[the RPA on formation and cohesion (on r²SCAN's orbitals)] TiMo2N4 (Pbcn) (remark: from hcp Ti): random-phase-approximation (RPA) formation energy = -0.85 eV atom⁻¹
[the RPA on formation and cohesion (on r²SCAN's orbitals)] B₃O₃N (Cm): random-phase-approximation (RPA) formation energy = -2.15 eV atom⁻¹, atomisation energy per atom within the random phase approximation (RPA) = 6.28 eV atom⁻¹
[the RPA on formation and cohesion (on r²SCAN's orbitals)] Sr3C3I2 (Cmcm): random-phase-approximation (RPA) formation energy = -0.83 eV atom⁻¹, atomisation energy per atom within the random phase approximation (RPA) = 4.37 eV atom⁻¹
[the RPA on formation and cohesion (on r²SCAN's orbitals)] YScO₃ (R3c): random-phase-approximation (RPA) formation energy = -3.86 eV atom⁻¹, atomisation energy per atom within the random phase approximation (RPA) = 6.98 eV atom⁻¹
[the RPA on formation and cohesion (on r²SCAN's orbitals)] B8 BaO: random-phase-approximation (RPA) formation energy = -2.78 eV atom⁻¹, atomisation energy per atom within the random phase approximation (RPA) = 4.91 eV atom⁻¹; vs lab value: BaO (Fm-3m): formation enthalpy = -553.5 kJ/mol, cohesive energy = 5.15 eV per atom (from formation heats)
[the RPA on formation and cohesion (on r²SCAN's orbitals)] AlB₃C₃ (Pnma): random-phase-approximation (RPA) formation energy = -0.04 eV atom⁻¹, atomisation energy per atom within the random phase approximation (RPA) = 5.95 eV atom⁻¹
[the RPA on formation and cohesion (on r²SCAN's orbitals)] Cu₂AtI (I4̄2d): random-phase-approximation (RPA) formation energy = -0.23 eV atom⁻¹, atomisation energy per atom within the random phase approximation (RPA) = 2.47 eV atom⁻¹
[the RPA on formation and cohesion (on r²SCAN's orbitals)] rock salt PbPo: random-phase-approximation (RPA) formation energy = -0.33 eV atom⁻¹, atomisation energy per atom within the random phase approximation (RPA) = 2.96 eV atom⁻¹
[the RPA on formation and cohesion (on r²SCAN's orbitals)] Ca2Si (Fm-3m): random-phase-approximation (RPA) formation energy = -0.49 eV atom⁻¹, atomisation energy per atom within the random phase approximation (RPA) = 3.01 eV atom⁻¹; vs lab value: Ca2Si (Pnma): formation enthalpy = -168 kJ/mol (powder, 298 K, Knudsen effusion mass spectrometry and microbalance)
[the RPA on formation and cohesion (on r²SCAN's orbitals)] W2Ge (P4/nmm): random-phase-approximation (RPA) formation energy = 0.06 eV atom⁻¹, atomisation energy per atom within the random phase approximation (RPA) = 6.85 eV atom⁻¹
[the RPA on formation and cohesion (on r²SCAN's orbitals)] C16TeS2 (P1): random-phase-approximation (RPA) formation energy = 0.02 eV atom⁻¹, atomisation energy per atom within the random phase approximation (RPA) = 6.36 eV atom⁻¹
[the RPA on formation and cohesion (on r²SCAN's orbitals)] BaSiF6 (R-3m): random-phase-approximation (RPA) formation energy = -3.78 eV atom⁻¹, atomisation energy per atom within the random phase approximation (RPA) = 5.10 eV atom⁻¹; vs lab value: formation enthalpy = -2894 kJ/mol (298 K)
[the RPA on formation and cohesion (on r²SCAN's orbitals)] Y₃Rh₂Sb₃ (R3̄m): random-phase-approximation (RPA) formation energy = -1.13 eV atom⁻¹, atomisation energy per atom within the random phase approximation (RPA) = 5.17 eV atom⁻¹
[the RPA on formation and cohesion (on r²SCAN's orbitals)] Na₂FeOsO₆ (P2₁/c) (remark: from ferromagnetic bcc Fe and O2 molecules): random-phase-approximation (RPA) formation energy = -1.45 eV atom⁻¹
[the RPA on formation and cohesion (on r²SCAN's orbitals)] ZrTe (I4₁md) (remark: from hcp Zr): random-phase-approximation (RPA) formation energy = -1.05 eV atom⁻¹
[the RPA on formation and cohesion (on r²SCAN's orbitals)] Ca₂TeBr₂ (P3̄m1): random-phase-approximation (RPA) formation energy = -2.13 eV atom⁻¹, atomisation energy per atom within the random phase approximation (RPA) = 3.67 eV atom⁻¹